DFT results

Within HSE06 defect energies in mass action, Ta-doped WS2 (10^17 cm⁻³) grown at 900 °C with an anion share of 0 is found to have a common logarithm of the number of holes per cubic centimeter of 16.30 and a chemical potential excess over saturation of -1.65 eV.

LiRhO2 in Fd-3m was studied in r²SCAN, where its shear modulus G equals 51 GPa and its Young modulus equals 137 GPa.

Within VASP (PBEsol, Makov-Payne), threefold H beside Al in polar HfO2 at Δμ(O) = −3.9 eV is found to have an optical trap depth of the first electron of 0.848 eV and a binding energy (BE) of 0.413 eV.

Ba3WN4 in Pbca was studied in HSE, where its calculated minimum direct energy gap equals 2.92 eV.

MnICl in Pmmn was studied in r²SCAN+rVV10, where its E_form equals -1.0 eV/atom.

Within PBE barriers and bonds in kinetic Monte Carlo, Ag deposited on Ag(100) at 285 K at a rate of 0.1 ML/s is found to have a log10 of the number of islands per cm² of 12.44 and a bare area fraction of the seed at θ = 1 ML of 8.78 %.

CuGa2 in Fm-3m was studied in r²SCAN, where its E_form equals -0.1 eV/atom.

Ac2TeS2 in P-3m1 was studied in r²SCAN+rVV10, where its E_form equals -2.4 eV/atom.

Within r²SCAN, TbNi2Si2 in I4/mmm is found to have a volume per atom of 15 Å³ per atom. As measured, it has a volume of 14.95 Å³/atom (diffraction).

ErSF in P4/nmm was studied in HSE (remark: 4f levels left out), where its calculated minimum direct energy gap equals 2.23 eV.

Tl3VSe4 in I-43m was studied in r²SCAN+rVV10, where its E_form equals -0.6 eV/atom.

Within r²SCAN, Pt3Sb in Pm-3m is found to have a density of 17.59 g/cm^3, a cohesive energy per atom of 4.98 eV/atom and a Fermi-level density of states of 1.13 per eV per atom.

Si: silicon with 1 F and 2 Si added, structure 05c48e was studied in r²SCAN, where its energy relative to the initial configuration equals -0.64 eV.

MgBrCl in P-3m1 was studied in r²SCAN+rVV10, where its total magnetic moment per atom equals 0.0 μB/atom.

Within r²SCAN, H_i in WReSiB in Cmcm is found to have a binding energy of an extra hydrogen atom to the host lattice of -1.28 eV, an excess volume of the cell with one added H atom over the pristine cell of 3.5 Å^3 and a change in total magnetic moment of the cell on adding one H atom of 0.00 μ_B.

Within r²SCAN, ThPd3 in P63/mmc is found to have an E_form of -0.9 eV/atom.

The (100) surface of Ba2HfTiO6 in Fm-3m was studied in r²SCAN, where its surface formation energy equals 1.2 J/m².

NaMgGeSe3 in P-31m was studied in r²SCAN+rVV10, where its total magnetic moment per atom equals 0.0 μB/atom.

The (110) surface of TaMnFeSi in F-43m (spin-restricted) was studied in r²SCAN, where its surface formation energy equals 3.0 J/m².

TaWB6 in R3m was studied in r²SCAN, where its volume per atom equals 9 Å³ per atom.

SnS–50% SnSe solid solution with 10^19.5 cm⁻³ Na doping, grown at 700 °C (anion share 0.85) was studied in VASP (PBEsol with hybrid band edges), where its common logarithm of the number of holes per cubic centimeter equals 19.76, its acceptor transition level relative to the VBM equals 0.00151 eV, its log₁₀(compensating charge density/cm⁻³) equals 15.43 and its chemical potential excess over saturation equals -0.375 eV.

Within HSE, NaBaH3 in Imma is found to have a calculated band-gap energy of 3.4 eV.

PbZrF6 in Cmme was studied in r²SCAN, where its E_form equals -3.5 eV/atom.

Within our DFT code (r²SCAN), Cd-doped GaSe (10^17.5 cm⁻³) grown at 900 °C with an anion share of 0.5 is found to have a common logarithm of the number of holes per cubic centimeter of 17.10, a log₁₀(compensating charge density/cm⁻³) of 15.39 and a chemical potential excess over saturation of -0.348 eV.

Within r²SCAN+rVV10, Ca3Cu2P2S in R-3m is found to have a calculated band-gap energy of 0.1 eV.

The (100) surface of MgCu4In in F-43m was studied in learned potential, on a structure that it relaxed and DFT didn't, where its H adsorption energy from a machine-learned potential (structure relaxed with the same potential) equals -0.22 eV, its CH3 adsorption energy from relaxation with a machine-learned potential equals 0.73 eV and its adsorption energy difference E_ads(H) − E_ads(CH3) from MLIP relaxations equals -0.95 eV.

The (010) surface of Ba3TiTe5 in Imm2 was studied in r²SCAN+rVV10, where its surface formation energy equals 0.5 J/m².

Within r²SCAN, LuRuSi in P4/nmm is found to have an E_form of -0.9 eV/atom.

Within the study of a defect (r²SCAN+rVV10, against HSE06's band edges), interstitial H in Cu2Hg3Cl8 in R-3m is found to have an energy of formation of the defect with the Fermi energy at the gap centre, in the growth limit that favours it of 1.05 eV.

Within GGA-PBEsol, Pa9Sc in P4/nmm is found to have an E_form of 0.0 eV/atom.

Within DD-r²SCANH with spin-orbit coupling, BaBiO2Cl in Cmcm is found to have a calculated band-gap energy of 5.1 eV. Experimentally, it has a band gap of 3.71 eV (powder, UV-vis diffuse reflectance).

Within HSE, Cs2AgSbCl6 in R-3m is found to have a calculated minimum direct energy gap of 3.15 eV.